Simulation summary

Compound  Space group  System  Functional  Heat of formation [eV/atom]  measured
Po1 S31 Sn16  R3m  -  r²SCAN  -0.5  -
sodium neodymium platinum oxide Na2Nd2PtO6  C2  -  r²SCAN  -2.4  -
Sb1 Sc1 Se1  P4/nmm  -  r²SCAN  -1.2  -
Cu6InGe  Pmm2  -  r²SCAN  0.0  -
AgMg2GaTe4  I-42m  -  HSEsol  -0.7  -
Al1 Hf1 Na4 O12 P1 Si2  Cc  -  PBE0  -2.7  -
intermetallic RuSn  P2_13  -  r²SCAN  0.0  -
CaNiIr  Imma  -  r²SCAN  -0.4  -
barium magnesium carbonate  R-3c  -  r²SCAN  -2.3  formation enthalpy = -2351 kJ/mol (298.15 K, temperature dependence of the solubility product)
Cs3 Sb1 Se3  P2_13  -  r²SCAN+rVV10  -1.2  -
Sc30Sb6NTe30  P1  no spin  r²SCAN+rVV10  -1.4  -
intermetallic Zr2CuAl  Fm-3m  -  r²SCAN  -0.3  -